Computed values

## tetragonal ScAg$_2$ (space group No. 139)
vdW-DF-cx results
volume per atom: 18.1 Å³ per atom

## C40 VSi2 (space group P6422)
DFT (PBE) results
lattice parameter a: 4.566 Å
length of lattice vector c: 6.365 Å
expt.: a = 4.57, c = 6.37 Å (C40)

## dwornikite (NiSO$_4$·H$_2$O)
AM05 results
G (polycrystalline average): 35.7 GPa
orientation-averaged Young's modulus: 90.7 GPa
ν$_{iso}$: 0.270
C$_{11}$: 165 GPa
C$_{12}$: 66.6 GPa
C$_{13}$: 38.6 GPa

## scheelite-type barium tungsten oxide (space group No. 88)
DFT-LDA results
ε$_∞$: 3.67

## KTP-type thallium titanyl phosphate
DFT (r2SCAN) results
computed minimum direct band gap: 3.04 eV

## zinc-blende InSb (space group F-43m)
r2SCANh results
θ$_D$: 209 K
expt.: Debye temperature 203 K (zincblende, 300 K)

## rhombohedral Na$_3$Sn$_2$ClF$_6$ (space group No. 167)
r2SCAN0 results
computed energy gap: 5.22 eV
expt.: band gap 3.88 eV (UV-vis-NIR diffuse reflectance)

## 3R-copper indium oxide
MS2 results
formation enthalpy: -1.10 eV/atom